First-principles data

Crystal	Symmetry	System	experimental value	Functional	Atomic volume [A^3/atom]
HfSnSe4	Imm2, #44	-	-	r2SCAN+rVV10	26
CrIr3Ru2	Amm2, #38	-	-	DFT (PBEsol)	13
Li2SiWO6	R-3, #148	R-3 chemical order, 0% hetero-pairs	-	MACE-MPA-0 (machine-learned potential)	10
CsAuC2	P42/mmc, #131	-	-	DFT (r2SCAN)	30
TiMoNi2Al4	Pmm2	-	-	rev-vdW-DF2	14
CdZn2O3	P3m1, #156	(10-10) in-plane biaxial strain of +1.5%	-	MACE-MPA-0 (machine-learned potential)	14
CdGeI4	C2/m	at 2 GPa	-	r2SCAN+rVV10	33
SrMg2Bi2O8	R-3, #148	-	-	DFT (PBEsol)	14
ZrNbPd12Sb2	I4/mmm	-0.8% uniaxial strain along [100]	-	DFT (PBEsol)	16
cadmoselite (CdSe)	-	uniaxial strain ε = +2.4% along [1-100]	unstrained CdSe (P63mc): volume 28.05 Å³/atom (diffraction)	hybrid DFT (HSE06)	29
LaZnSi2	P21/m, #11	uniaxial strain ε = +1.5% along [100]	-	PET-OMat-S (machine-learned potential)	20
GdPd2Si2	I4/mmm, #139	-	-	CHGNet 0.3.0 (machine-learned potential)	17
B2 CaCd	-	-	-	PET-MAD-S 1.6 (machine-learned potential)	28
InOBr	Pmmn, #59	-	-	PET-OMAD-S+D3(BJ) (machine-learned potential)	20
Mo3S4	R-3, #148	-	volume 18.99 Å³/atom (diffraction)	PET-MAD-S 1.6 (machine-learned potential)	19
Ir2CoNiAl4	P4mm	-	-	DFT (PBEsol)	12